When the point defect V_Ni× in Co2PtNi2Al3 (space group Cmmm) (supercell of 32 atoms) is calculated with DFT-r2SCAN, the density of electronic states g(E) within roughly 0.4 eV on either side of the Fermi level is 0.765 states/eV per atom.
We ran vdW-DF-C09 on the (010) surface plane of ordered Sc0.75Al0.25N (space group Pmmn) (t_film = 11.1 Å) and found that its ionization potential (IP) is 3.70 eV.
We ran DFT-HSE06 on a (001) film of MgRuO4 (around 10 Å in thickness, indices relative to the ordered structure's axes, outermost O exchanged for Se) (remark: doubtful) and found that its ionization potential (IP) is 5.78 eV.
We ran PET-OMat-S (machine-learned potential) on the (11-20) surface of CrN (space group P63/mmc) (5.3 Å film) and found that its surface formation energy is 2.22 J/m^2.
When a neutral He interstitial in Cs3NaMo2O8 (space group P-3m1) (28-atom cell, from the pure elements) is calculated with DFT-PBEsol, the energy of formation is 0.41 eV.
We ran MACE-MPA-0 (machine-learned potential) on the point defect Cd_Zr (12-fold site) in Zr5Te4 (space group I4/m) (substitution level 1/15) and found that its substitutional energy is 1.51 eV.
We ran DFT-PBEsol on the (11-20) surface plane of BaPdCuSi (space group R3m) (t_film = 8.4 Å) and found that its surface formation energy is 0.98 J/m^2.
We ran r2SCAN+D3(BJ)-ATM on the point defect Bi_Ta in orthorhombic LaTaO4 (substitution level 1/4) and found that its calculated largest spacing between adjacent energy levels near the Fermi level is 2.654 eV and its calculated gap between the highest occupied and lowest unoccupied levels is 2.654 eV.
When Pt substituting for Si in FeB-type TiSi (space group Pnma) (1 in 16) is calculated with PET-OMat-S (machine-learned potential), the substitutional energy is 0.27 eV.
When the point defect Ar_i× in La2AuGe (space group P21/m) (32-atom cell, chemical potentials of the pure elements) is calculated with MACE-MPA-0 (machine-learned potential), the energy of formation is -0.33 eV.
When the (010) surface plane of SrCaAg3 (space group Cmcm) (t_film = 13.9 Å) is calculated with DFT-r2SCAN, the density of electronic states g(E) within roughly 0.2 eV on either side of the Fermi level is 0.537 states/eV per atom.
When the (110) surface plane of La5InSe4 (space group I4/m) (t_film = 13.7 Å) is calculated with AM05, the density of electronic states g(E) within roughly 0.2 eV on either side of the Fermi level is 0.469 states/eV per atom.
When Al substituting for Hg in CdHgSTe (space group I212121) (1 in 8) is calculated with DFT-r2SCAN, the substitutional energy is -0.94 eV.
When the (100) surface plane of NbNiGe (space group Pnma) (t_film = 6.2 Å) is calculated with DFT-r2SCAN, the avg. NN distance rNN is 2.418 Å, the slab thickness between the outermost nuclei is 5.881 Å and the shortest nearest-neighbor distance is 2.280 Å.
Experiment gives bulk V (Im-3m) a band gap of 0 eV (a metal, no gap). We ran PBEsol+DMFT on the (001) surface plane of V (space group Pm-3n) (t_film = 6.5 Å) and found that its calculated band-gap energy is 0.00 eV.
When Cd substituting for Mg (site 1 of 5) in Mg15Y (space group P-6m2) (1 in 45) is calculated with DFT (LDA) (remark: doubtful: it includes the strain energy of another functional's geometry), the substitutional energy is -0.33 eV.